According to r²SCAN, TiZnN$_{2}$ in Pna2$_{1}$ has a rigidity modulus of 61 GPa and a modulus of elasticity of 163 GPa.
According to r²SCAN, Ni2Be3Si in P3m1 has a rigidity modulus of 71 GPa and a modulus of elasticity of 189 GPa.
At the r2SCAN+rVV10 level, Mo$_{2}$SiS$_{6}$ in P$\bar{3}$m1 shows a rigidity modulus of 37 GPa and a modulus of elasticity of 91 GPa.
According to GGA-PBEsol, Bi$_{2}$Pd in Fm$\bar{3}$m has a rigidity modulus of 25 GPa and a modulus of elasticity of 68 GPa.
According to r²SCAN, SrCaYInTe4 in P2/m has a rigidity modulus of 21 GPa and a modulus of elasticity of 53 GPa.
In experiments on SiO2 (P41212), the shear modulus is 39.1 GPa (Hill average of Brillouin-scattering elastic constants) and the Young's modulus is 65.17 GPa (α-cristobalite, 298 K, isotropic aggregate average from single-crystal elastic constants). According to r²SCAN, α-cristobalite SiO$_{2}$ has a rigidity modulus of 43 GPa and a modulus of elasticity of 65 GPa.
According to GGA-PBEsol, Ti$_{2}$Ge in I4/mmm has a rigidity modulus of 60 GPa and a modulus of elasticity of 157 GPa.
At the r2SCAN+rVV10 level, CuCaP in P6$_{3}$/mmc shows a rigidity modulus of 59 GPa and a modulus of elasticity of 143 GPa.